Q: What does r2SCAN+U give for Na3Ce2Cl8 (space group C2/m, #12)?
A: The cell volume per atom is 28.5 Å³ per atom.

Task: estimate the r2SCAN+rVV10 result for K3TaS4 (space group Pnma, #62).
Answer: cell volume per atom 28.7 Å³ per atom
Experiment gives it a volume of 29.71 Å³/atom (293 K, diffraction).

Task: estimate the r²SCAN result for Mn8Co2C (space group Pmmm, #47).
Answer: cell volume per atom 12.2 Å³ per atom

Task: estimate the r²SCAN result for Ba2Ca3Sn4 (space group P2_1/c, #14).
Answer: cell volume per atom 34.9 Å³ per atom

Task: estimate the r²SCAN result for Ru4AgGa5 (space group P4/mmm, #123).
Answer: cell volume per atom 14.1 Å³ per atom

Q: What does r²SCAN give for Y3ScMg6 (space group P2_1/m, #11)?
A: The cell volume per atom is 25.8 Å³ per atom.

Q: What does r2SCAN+rVV10 give for Bi2CuS3 (space group P-1, #2)?
A: The cell volume per atom is 24.6 Å³ per atom.

Q: What does r²SCAN give for Hf2Mn3Ge (space group R-3m)?
A: The cell volume per atom is 15.8 Å³ per atom.

Q: What does r²SCAN give for NiPd (space group Pmma, #51)?
A: The cell volume per atom is 13.0 Å³ per atom.

Task: estimate the r²SCAN result for La6Al2O (space group Fm-3m, #225).
Answer: cell volume per atom 28.7 Å³ per atom

Q: What does r2SCAN+rVV10 give for Pd3AuBi6Sb2 (space group R-3, #148)?
A: The cell volume per atom is 25.4 Å³ per atom.

Q: What does r2SCAN+rVV10 give for CsTlI2Br6 (space group P-1, #2)?
A: The cell volume per atom is 38.9 Å³ per atom.

Q: What does r²SCAN give for CaHf2Pd9 (space group P4/mmm, #123)?
A: The cell volume per atom is 16.2 Å³ per atom.

Q: What does r2SCAN+rVV10 give for Ac4GaCl5 (space group Immm, #71)?
A: The cell volume per atom is 33.0 Å³ per atom.

Q: What does r²SCAN give for Ba8Pd3Au2 (space group Cmmm)?
A: The cell volume per atom is 37.1 Å³ per atom.

Q: What does r²SCAN give for Zr7As4 (space group C2/m, #12)?
A: The cell volume per atom is 20.0 Å³ per atom.

Task: estimate the r²SCAN result for La5Au3 (space group P6_3/mcm, #193).
Answer: cell volume per atom 30.1 Å³ per atom

Q: What does r²SCAN give for Hf6Zr3N (space group Cmc2_1, #36)?
A: The cell volume per atom is 20.8 Å³ per atom.

Task: estimate the r²SCAN result for SrAg3Sn (space group Cm, #8).
Answer: cell volume per atom 24.7 Å³ per atom

Task: estimate the r²SCAN result for CaYAuS3 (space group Cmcm, #63).
Answer: cell volume per atom 21.8 Å³ per atom

Task: estimate the r²SCAN result for Sc3Pd4 (space group R-3, #148).
Answer: cell volume per atom 17.4 Å³ per atom

Q: What does r²SCAN give for Ti3Mo2Ga (space group Cmmm, #65)?
A: The cell volume per atom is 15.8 Å³ per atom.

Task: estimate the r²SCAN result for TaRhSi (space group P2_1/m, #11).
Answer: cell volume per atom 14.5 Å³ per atom
In the lab, TaRhSi (Pnma) shows a volume of 14.51 Å³/atom (diffraction).

Task: estimate the r²SCAN result for HfTa3Ga2 (space group Fmm2, #42).
Answer: cell volume per atom 17.3 Å³ per atom

Q: What does r²SCAN give for Sc8Si3AsTe4 (space group R-3m)?
A: The cell volume per atom is 23.1 Å³ per atom.

Task: estimate the r2SCAN+rVV10 result for BaTl2Sb (space group P4mm, #99).
Answer: cell volume per atom 34.2 Å³ per atom

Task: estimate the r²SCAN result for La2Ga2Si (space group C2/m).
Answer: cell volume per atom 24.9 Å³ per atom

Q: What does r²SCAN give for YIrGa5 (space group P4/mmm, #123)?
A: The cell volume per atom is 18.1 Å³ per atom.

Task: estimate the r2SCAN+U+rVV10 result for KVCl5 (space group Imm2, #44).
Answer: cell volume per atom 32.0 Å³ per atom

Q: What does r2SCAN+rVV10 give for RbLiB2Br8 (space group R-3, #148)?
A: The cell volume per atom is 26.5 Å³ per atom.

Q: What does r2SCAN+rVV10 give for RbK2Sn2Cl7 (space group Imm2, #44)?
A: The cell volume per atom is 33.3 Å³ per atom.

Q: What does r²SCAN give for ScB12C2 (space group Imma, #74)?
A: The cell volume per atom is 7.3 Å³ per atom.